First-principles data

compound & space group & theory & remark & result & observed \\
\hline
Sr5Ca3 & I4/mmm & SevenNet-l3i5 (machine-learned potential) & - & isotropic shear modulus μ (Hill approximation) 5.89 GPa; VRH Young's modulus 15.54 GPa; ω_max(Γ) of the simulation cell 129.0 cm-1; ΔH_mix from the Fm-3m end members Sr and Ca 14.31 meV/atom; Hill-averaged Poisson ratio 0.319; polycrystalline P-wave velocity 3.087 km/s & - \\
monoclinic Ag2Ni5 & C2/m, #12 & EAM (force field) & - & isotropic shear modulus μ (Hill approximation) 33.44 GPa; VRH Young's modulus 91.85 GPa & - \\
tetragonal ordered Si0.75Ge0.25 & P-4m2, #115 & SevenNet-l3i5 (machine-learned potential) & - & isotropic shear modulus μ (Hill approximation) 44.19 GPa; VRH Young's modulus 113.1 GPa; ΔH_mix from the Fd-3m end members Si and Ge 7.789 meV/atom; Hill-averaged Poisson ratio 0.280; polycrystalline P-wave velocity 6.857 km/s; shear sound speed (polycrystalline) 3.792 km/s & - \\
triclinic ordered LiSbSe1.5S0.5 & P1, #1 & PET-OMat-S (machine-learned potential) & - & isotropic shear modulus μ (Hill approximation) 13.72 GPa; VRH Young's modulus 33.47 GPa; ω_max(Γ) of the simulation cell 279.5 cm-1; Hill-averaged Poisson ratio 0.220; polycrystalline P-wave velocity 2.900 km/s; shear sound speed (polycrystalline) 1.738 km/s & - \\
zincblende Si0.5Ge0.5 & - & PBE & - & isotropic shear modulus μ (Hill approximation) 56.68 GPa; VRH Young's modulus 136.1 GPa; Hill-averaged Poisson ratio 0.201; polycrystalline P-wave velocity 6.298 km/s; shear sound speed (polycrystalline) 3.853 km/s; Debye temperature from elastic constants 452.7 K & - \\
gray arsenic & R-3m, #166 & r2SCAN+D3(BJ) & - & isotropic shear modulus μ (Hill approximation) 32.31 GPa; VRH Young's modulus 78.04 GPa; C11 145.7 GPa; C12 45.94 GPa; C13 29.46 GPa; C33 29.94 GPa & Young's modulus = 39.8 GPa, C11 = 123.6 GPa (295 K, quoted from Pace et al.), C12 = 30.3 GPa (trigonal, single crystal, 298 K), C13 = 62.3 GPa (α-As), C33 = 58.7 GPa (trigonal, single crystal, 298 K) \\
tetragonal ordered Sn0.5Si0.5O2 & I41/amd, #141 & SevenNet-0 (machine-learned potential) & - & isotropic shear modulus μ (Hill approximation) 88.96 GPa; VRH Young's modulus 231.5 GPa; C11 337.0 GPa; C12 62.71 GPa; C13 140.8 GPa; C33 419.6 GPa & - \\
rhombohedral LuYO3 & R3c, #161 & PBEsol & - & isotropic shear modulus μ (Hill approximation) 68.77 GPa; VRH Young's modulus 179.5 GPa; ω_max(Γ) of the simulation cell 597.2 cm-1; E_mix (ref. Y2O3 and Lu2O3, both R-3c) -1.762 meV/atom; Hill-averaged Poisson ratio 0.305; polycrystalline P-wave velocity 5.720 km/s & - \\
triclinic SbI3F8 & P-1, #2 & LDA & - & isotropic shear modulus μ (Hill approximation) 9.59 GPa; VRH Young's modulus 25.66 GPa; ω_max(Γ) of the simulation cell 642.0 cm-1; Hill-averaged Poisson ratio 0.339 & - \\
tetragonal TaHfC2 & P4/mmm, #123 & PET-MAD-S 1.6 (machine-learned potential) & - & isotropic shear modulus μ (Hill approximation) 158.6 GPa; VRH Young's modulus 390.2 GPa; C11 442.0 GPa; C12 205.2 GPa; C13 75.98 GPa; C33 570.4 GPa & TaHfC2 (alloy, Fm-3m): Young's modulus = 549 GPa (95.7% dense) \\
zinc-blende AlP & F-43m & PET-OMat-S (machine-learned potential) & - & isotropic shear modulus μ (Hill approximation) 47.55 GPa; VRH Young's modulus 119.5 GPa; C11 125.8 GPa; C12 60.16 GPa; C44 60.99 GPa; Hill-averaged Poisson ratio 0.257 & - \\
monoclinic Te5Se & C2, #5 & MACE-MPA-0+D3(BJ) (machine-learned potential) & doubtful & isotropic shear modulus μ (Hill approximation) 10.66 GPa; VRH Young's modulus 29.73 GPa; ΔH_mix from the P3121 end members Te and Se -0.839 meV/atom; Hill-averaged Poisson ratio 0.394; polycrystalline P-wave velocity 3.004 km/s; shear sound speed (polycrystalline) 1.255 km/s & - \\